lithium gold antimonide LiAuSb in P4222; r2SCAN; density 8.018 g/cm³; mean distance to the nearest neighbour 2.786 Å; lattice constant a 6.379 Å; lattice constant c 6.630 Å
AsIn10P8Sb in Pm; PBE; density 4.770 g/cm³; mean distance to the nearest neighbour 2.594 Å; lattice constant a 7.414 Å; lattice constant b 4.272 Å; lattice constant c 17.68 Å; β of the conventional cell 98.06 °
dysprosium gallium oxide DyGaO3 in R3c; PBE; density 7.897 g/cm³; mean distance to the nearest neighbour 2.025 Å; lattice constant a 5.469 Å; lattice constant c 13.65 Å; mean distance from the Dy site to its 6 nearest neighbours 2.327 Å
Hf2SSeTe2 in P3m1, P3m1 configuration, 10% heteroatomic pairs; PBE+D3(BJ); density 7.779 g/cm³; mean distance to the nearest neighbour 2.707 Å; lattice constant a 3.760 Å; lattice constant c 25.21 Å
niobium bismuth antimonide Nb6BiSb in Pm-3, -1.5% isotropic strain within the (001) plane; PBEsol; density 10.30 g/cm³; mean distance to the nearest neighbour 2.667 Å; shortest distance from Bi to its first shell of neighbours 2.909 Å; longest distance from Bi to its first shell of neighbours 2.962 Å; strain normal to the (001) plane 1.021 %
intermetallic Ce3Tl in Pm-3m, +2% isotropic strain within the (001) plane; PBEsol; density 9.771 g/cm³; mean distance to the nearest neighbour 3.326 Å; shortest distance from Tl to its first shell of neighbours 3.326 Å; longest distance from Tl to its first shell of neighbours 3.397 Å; strain normal to the (001) plane -2.325 %
GeHf2O8Si in I-4; PBEsol; density 8.184 g/cm³; mean distance to the nearest neighbour 1.786 Å; lattice constant a 4.779 Å
Li2TaOsSe6 in R3; PBEsol; density 7.243 g/cm³; mean distance to the nearest neighbour 2.484 Å; lattice constant a 6.453 Å; lattice constant c 16.38 Å; mean distance from the Se site to its 3 nearest neighbours 2.507 Å
CoIr in P4mm; PBE; density 16.29 g/cm³; mean distance to the nearest neighbour 2.564 Å; lattice constant a 2.680 Å; lattice constant c 14.25 Å
rocksalt LaSb, +1.5% isotropic strain within the (001) plane; PBE; density 6.013 g/cm³; mean distance to the nearest neighbour 3.261 Å; shortest distance from Sb to its first shell of neighbours 3.261 Å; longest distance from Sb to its first shell of neighbours 3.322 Å; strain normal to the (001) plane -0.361 %
intermetallic AgIn2 in I4/mmm, starting from orthorhombic Fmmm; PBE; density 8.055 g/cm³; mean distance to the nearest neighbour 3.055 Å; lattice constant a 3.286 Å; lattice constant c 12.89 Å; shortest distance from Ag to another atom 3.055 Å
intermetallic TaMo2 in I4/mmm; PBEsol; density 12.88 g/cm³; mean distance to the nearest neighbour 2.730 Å; lattice constant a 3.170 Å; lattice constant c 9.569 Å; mean distance from the Mo site to its 8 nearest neighbours 2.741 Å
rocksalt MgSe in Fm-3m; r2SCAN; density 4.205 g/cm³; mean distance to the nearest neighbour 2.732 Å; lattice constant a 5.464 Å; mean distance from the Se site to its 6 nearest neighbours 2.732 Å; vs observed: density 4.21 g/cm³ (rock salt), a = 5.462 Å (rock salt)
AlMoCo6 in P-6m2; PBE; density 8.638 g/cm³; mean distance to the nearest neighbour 2.495 Å; lattice constant a 5.080 Å; lattice constant c 4.100 Å; mean distance from the Al site to its 12 nearest neighbours 2.533 Å
CsCl-type CdNd, +2% isotropic strain within the (110) plane; PBEsol; density 7.516 g/cm³; mean distance to the nearest neighbour 3.294 Å; shortest distance from Cd to its first shell of neighbours 3.294 Å; longest distance from Cd to its first shell of neighbours 3.361 Å; strain normal to the (110) plane -1.078 %
CSi2 in P-3m1; PBEsol; density 2.960 g/cm³; mean distance to the nearest neighbour 1.909 Å; lattice constant a 3.197 Å; lattice constant c 8.641 Å; mean distance from the C site to its 4 nearest neighbours 1.929 Å
hafnium tungsten carbide Hf4WC5 in R-3m; PBEsol; density 13.55 g/cm³; mean distance to the nearest neighbour 2.259 Å; lattice constant a 3.212 Å; lattice constant c 39.41 Å; mean distance from the Hf site to its 6 nearest neighbours 2.290 Å
TlAlPAs in R3m; PBEsol; density 5.629 g/cm³; mean distance to the nearest neighbour 2.443 Å; lattice constant a 4.136 Å; lattice constant c 20.15 Å; mean distance from the Tl site to its 4 nearest neighbours 2.596 Å
intermetallic Sc2Zr2Al3 in P6/mmm; PBEsol; density 4.297 g/cm³; mean distance to the nearest neighbour 2.798 Å; lattice constant a 5.437 Å; lattice constant c 5.332 Å; mean distance from the Zr site to its 8 nearest neighbours 2.945 Å
IrTe2 in Pa-3; r2SCAN; density 10.79 g/cm³; mean distance to the nearest neighbour 2.683 Å; lattice constant a 6.506 Å; mean distance from the Ir site to its 6 nearest neighbours 2.683 Å; vs observed: a = 6.432 Å (powder); IrTe2 (P-3m1): density 10.3 g/cm³ (X-ray density)
barium titanium niobium oxide Ba2TiNbO6 in P4/mmm; PBE; density 6.229 g/cm³; mean distance to the nearest neighbour 2.198 Å; lattice constant a 4.086 Å; lattice constant c 8.167 Å; mean distance from the Nb site to its 6 nearest neighbours 2.040 Å
Na2CuSi2O6 in P21/c; PBE; density 2.928 g/cm³; mean distance to the nearest neighbour 1.779 Å; lattice constant a 5.781 Å; lattice constant b 9.907 Å; lattice constant c 5.423 Å; β of the conventional cell 107.1 °
CdCu2 in I4/mmm; r2SCAN; density 9.240 g/cm³; mean distance to the nearest neighbour 2.564 Å; lattice constant a 3.043 Å; lattice constant c 9.294 Å; mean distance from the Cd site to its 10 nearest neighbours 2.789 Å; vs observed: CdCu2 (P63/mmc): density 9.01 g/cm³
PtIn2 in Fm-3m; PBE; density 10.46 g/cm³; mean distance to the nearest neighbour 2.797 Å; lattice constant a 6.460 Å; mean distance from the In site to its 4 nearest neighbours 2.797 Å; vs observed: density 10.94 g/cm³ (damiaoite, given as specific gravity), a = 6.36 Å (CaF2 type)
CSi11 in P3m1; r2SCAN; density 2.404 g/cm³; mean distance to the nearest neighbour 2.237 Å; lattice constant a 3.716 Å; lattice constant c 18.54 Å; mean distance from the C site to its 4 nearest neighbours 2.147 Å
NbReSe4 in P-6m2; PBE+D3(BJ); density 8.198 g/cm³; mean distance to the nearest neighbour 2.550 Å; lattice constant a 3.375 Å; lattice constant c 12.22 Å; mean distance from the Nb site to its 6 nearest neighbours 2.581 Å
NaH in Fm-3m, +1.2% uniaxial strain along [001]; PBEsol; density 1.438 g/cm³; mean distance to the nearest neighbour 2.390 Å; shortest distance from Na to its first shell of neighbours 2.390 Å; longest distance from Na to its first shell of neighbours 2.425 Å; mean transverse strain -0.240 %; vs observed: unstrained NaH (Fm-3m): density 1.39 g/cm³ (relative density)
intermetallic IrCu in R-3m; PBEsol; density 16.41 g/cm³; mean distance to the nearest neighbour 2.609 Å; lattice constant a 2.662 Å; lattice constant c 12.65 Å; shortest distance from Ir to another atom 2.609 Å
antiperovskite CInTi3; PBEsol; density 6.061 g/cm³; mean distance to the nearest neighbour 2.274 Å; lattice constant a 4.200 Å; mean distance from the In site to its 12 nearest neighbours 2.970 Å; vs observed: a = 4.207 Å (perovskite, carbon content approximate)
Cu3Mg3S5Se in P3m1; r2SCAN; density 3.394 g/cm³; mean distance to the nearest neighbour 2.325 Å; lattice constant a 3.850 Å; lattice constant c 19.16 Å; mean distance from the Cu site to its 4 nearest neighbours 2.321 Å
SeTe in P63mc; PBEsol; density 4.036 g/cm³; mean distance to the nearest neighbour 2.727 Å; lattice constant a 4.571 Å; lattice constant c 9.391 Å; shortest distance from Te to another atom 2.727 Å
tantalum germanide TaGe in P63/mmc; PBEsol; density 9.804 g/cm³; mean distance to the nearest neighbour 2.528 Å; lattice constant a 4.429 Å; lattice constant c 5.056 Å; mean distance from the Ta site to its 4 nearest neighbours 2.543 Å